DFT results

r2SCAN+rVV10 gives Ba3Pb4Te5Se2 (space group R3m) a calculated energy band gap of 1.3 eV.
DFT-HSE06 predicts that KNaWO4 (space group I-4) has a calculated energy band gap of 6.4 eV.
DD-r2SCANH with spin-orbit coupling predicts that SrBi2O6 (space group P-31m) has a calculated energy band gap of 3.8 eV. Measurements on SrBi2O6 (P-31m) find an optical gap of 2.0 eV (diffuse reflectance).
HSEsol predicts that Na2ZnSiTe4 (space group I-42m) has a calculated energy band gap of 1.1 eV.
DFT-PBE gives PbSe (space group I4/m) a calculated energy band gap of 0.5 eV. Experimentally, PbSe (cubic, Fm-3m) has a band gap of 0.28 eV (direct).
DFT-HSE06 predicts that K2NiCl6 (space group P63mc) has a calculated energy band gap of 1.8 eV.
DFT-HSE06 predicts that Ba2YGaTe5 (space group P-1) has a calculated energy band gap of 1.7 eV. As measured, Ba2YGaTe5 (Cmc21) has a band gap of 1.08 eV (powder, diffuse reflectance).
r2SCAN+U gives LiY5Mo2O12 (space group Cm) a calculated energy band gap of 1.5 eV.
DFT-r2SCAN predicts that FeRuIr (space group Amm2) has a calculated energy band gap of 0.0 eV.
DFT-r2SCAN gives IrZn6 (space group Cmmm) a calculated energy band gap of 0.0 eV.
HSEsol predicts that BaMgS2 (space group I-42d) has a calculated energy band gap of 3.8 eV.
DFT-PBE gives Cu(AsF6)F (space group Imma) a calculated energy band gap of 0.5 eV.